Computed values

formula, space group, case, theory, remark, result, observed
TaNb2P3 (tantalum niobium phosphide), Immm, at 3 gigapascals, DFT-r2SCAN, -, lattice constant a 3.562 Å; lattice constant b 5.019 Å; lattice constant c 10.72 Å; density 7.963 g/cm³; mean distance to the nearest neighbour 2.480 Å, -
Au3In2, P-3m1, +0.8% biaxial strain in the (10-10) plane, DFT-HSE06, -, computed band gap 0.00 eV, -
La2SnCl2 (lanthanum tin chloride), R-3m, -, rVV10, -, formation energy -1.72 eV/atom, -
TiCuAgF8, P3m1, at 16 GPa, MACE-MPA-0 (machine-learned potential), -, volume 11.8 Å³/atom, -
O6SbScZn2, R3, -, WC, doubtful: it includes the strain energy of another functional's geometry, formation energy -2.02 eV/atom, -
INiO6Rb, P312, at 6 gigapascals, TASK, doubtful, hole mass (harmonic mean over directions) 3.700 m_e, -
yttrium sesquisulfide, P21/m, -, SOGGA, -, computed smallest direct gap 1.402 eV, "Y2S3 (monoclinic, P21/m): band gap 2.58 eV"
fluorite-type titanium dihydride, -, +2% uniaxial deformation along [110], PET-MAD-S 1.6 (machine-learned potential), "doubtful: the cells may differ in a second way, such as a distortion that only some of them made, so their differences needn't come from the stated change; without LO-TO splitting", highest zone-center phonon 1337 cm-1, -
GeS7SeSn3, R3m, -, ωB97X, -, computed band gap 5.76 eV, -
BaMoSe4 (barium molybdenum selenide), I41/a, -, DFT-PBEsol, -, electron effective mass 1.12 m_e, -
Bi6Ga5In2P, R3m, -, DFT-r2SCAN, -, density 6.889 g/cm³; mean distance to the nearest neighbour 2.704 Å; lattice constant a 4.484 Å; lattice constant c 77.36 Å; mean distance from the Bi site to its 4 nearest neighbours 2.786 Å, -
BrCl3Cs2Yb, Cmmm, -, DFT-HSE06, 4f levels left out, computed band gap 6.04 eV, -
AsLa2O8P, I-4, -, DFT-HSE06, -, computed smallest direct gap 6.562 eV, -
intermetallic W3Ag2Ni, P4/mmm, in the unit cell of W3Ir2Ni, PET-OMat-S (machine-learned potential), -, elastic constant C44 167.1 GPa; Poisson's ratio (Hill average) 0.340; longitudinal speed of sound in a polycrystal 5.051 km/s; transverse speed of sound in a polycrystal 2.486 km/s; elastic Debye temperature 340.0 K, -
intermetallic Fe7Ni2, P-3m1, (0001) in-plane biaxial strain of +3.6%, HISS, "doubtful: the cells may be in different spin or electronic states, so their differences needn't come from the stated change", density of states within about 0.2 eV of the Fermi level 0.240 states/eV per atom; spin polarisation near the Fermi level -18.11 %; largest spin moment on one atom 3.233 μB, -
In4GaAlN6 (indium gallium aluminum nitride), P3, -, DFT-PBEsol, -, hole mass (harmonic mean over directions) 0.196 m_e, -
C12H8N2Te4, P-1, at 0.5 GPa, r²SCAN+D3(BJ), -, longest distance from Te to its first shell of neighbours 2.064 Å; change in volume -2.649 %, -
TiRh2Al, Fm-3m, -, GW (G₀W₀@PBEsol), -, computed band gap 0.00 eV, -
Ba2GeS8SnSr2, Pm, -, DFT-HSE06, -, formation energy -1.56 eV/atom, -
HfFe5, F-43m, "+2% biaxial strain in the (001) plane, other dimensions held", DFT-r2SCAN, -, magnetic moment 1.98 μB/atom, -
intermetallic MnCu2, Immm, -, DFT-PBEsol, -, volume 12.0 Å³/atom, -
Al5As4InP2, P3m1, at 6 gigapascals, DD-r²SCANH, -, computed band gap 2.34 eV, -
intermetallic CaAuBi, P63mc, -, optB86b-vdW, -, volume 26.0 Å³/atom, CaAuBi (F-43m): volume 26.80 Å³/atom (diffraction)
Mg2Zn3S5 (magnesium zinc sulfide), Imm2, +0.5% uniaxial deformation along [010], DFT-HSE06, -, longest distance from S to its first shell of neighbours 2.447 Å; mean transverse strain -0.159 %, -